With WC, we obtain for K₂Li₂STe (P4mm) a volume of 25 Å³ per atom. Calculations on RbAg₅ (P6/mmm) with rev-vdW-DF2 yield a volume of 23 Å³ per atom. Calculations on Ba₂SbAs₃Bi₂ (P1) with PET-OMat-S (machine-learned potential) yield a volume of 34 Å³ per atom. With r2SCAN, we obtain for Ge₄SnSe₃Te₂ (R3m) a volume of 26 Å³ per atom. With LDA, we obtain for TaSi (P2₁3) a volume of 15 Å³ per atom. Calculations on VFe2Cu (I-4m2) with r2SCAN (remark: doubtful) yield a volume of 12 Å³ per atom. With LDA, we obtain for A15 V3Pd (Pm-3n) a volume of 13 Å³ per atom. In the lab, it shows a volume of 14.07 Å³/atom (diffraction). With HSE12s, we obtain for MoRu₂Ni (P4/mmm) a volume of 13 Å³ per atom. With HSE06, we obtain for SnGe₅C₂ (Cmm2) (at 2 GPa) a volume of 18 Å³ per atom. With HSE06, we obtain for ZnZrRuRh (F4̄3m) a volume of 15 Å³ per atom. Calculations on bcc rhodium metal with r2SCAN yield a volume of 14 Å³ per atom. Experimentally, Rh (Fm-3m) has a volume of 13.75 Å³/atom (diffraction). Calculations on HfZrPb₄ (P1̄) with r2SCAN yield a volume of 25 Å³ per atom. With PBEsol, we obtain for Sn₄SSe₂Te (C2/m) a volume of 27 Å³ per atom. With PET-OMat-S (machine-learned potential), we obtain for hafnium germanate (Pmmm) a volume of 11 Å³ per atom. Experimentally, HfGeO4 (I41/a) has a volume of 10.34 Å³/atom (diffraction). With PET-OMat-S (machine-learned potential), we obtain for TaPt2Al (P4/mmm) a volume of 15 Å³ per atom. With HSE06, we obtain for Ba2Au (P-3m1) a volume of 52 Å³ per atom. Calculations on diniobium carbide (P3̄m1) with MS1 yield a volume of 14 Å³ per atom. Calculations on AuCuInGaTeSe₃ (P1) with HSE06 yield a volume of 26 Å³ per atom. With r2SCAN+SOC, we obtain for Mo4PdSi5 (P4/mmm) a volume of 14 Å³ per atom. Calculations on Hg₃ZnTe₄ (Amm2) (at 2 GPa) with r2SCAN yield a volume of 32 Å³ per atom. Calculations on Ta₂RuAl₃ (R3̄m) with N12 yield a volume of 15 Å³ per atom. Calculations on La₂PdIrGa₄ (Amm2) with PET-OMAD-S (machine-learned potential) (remark: doubtful: it relaxed to a cell whose proportions differ from the given one's by over 8%) yield a volume of 20 Å³ per atom. With WC, we obtain for indium nitride (P6̄m2) a volume of 13 Å³ per atom. In experiments on InN (P63mc), the volume is 15.39 Å³/atom (diffraction). With HSE06, we obtain for PbMg₄SeTe₄ (I4/mmm) (at 2 GPa) a volume of 26 Å³ per atom. Calculations on BaZn₂Sn₃ (P6/mmm) with PBEsol yield a volume of 26 Å³ per atom. With HSE06, we obtain for ScGaN2 (P3m1) (-3% uniaxial strain along [1-100]) a volume of 13 Å³ per atom. With HSE06+D3(BJ), we obtain for In₄TeSe₂S (Pm) a volume of 29 Å³ per atom. With PET-MAD-S 1.6 (machine-learned potential), we obtain for NaAuTe (F4̄3m) a volume of 26 Å³ per atom. Experimentally, NaAuTe (P63/mmc) has a volume of 25.54 Å³/atom (diffraction). With MACE-MPA-0 (machine-learned potential), we obtain for Ba3OS2 (P-3m1) a volume of 29 Å³ per atom. Calculations on Fe₃Al₂Si (P4/mmm) with PBEsol (remark: doubtful: it relaxed to a cell whose proportions differ from the given one's by over 8%) yield a volume of 11 Å³ per atom. Calculations on Zr₃TaSi₄ (Pm) with r2SCAN+SOC yield a volume of 17 Å³ per atom. Calculations on TaTi₃Co₂ (Fmm2) with r2SCAN yield a volume of 15 Å³ per atom.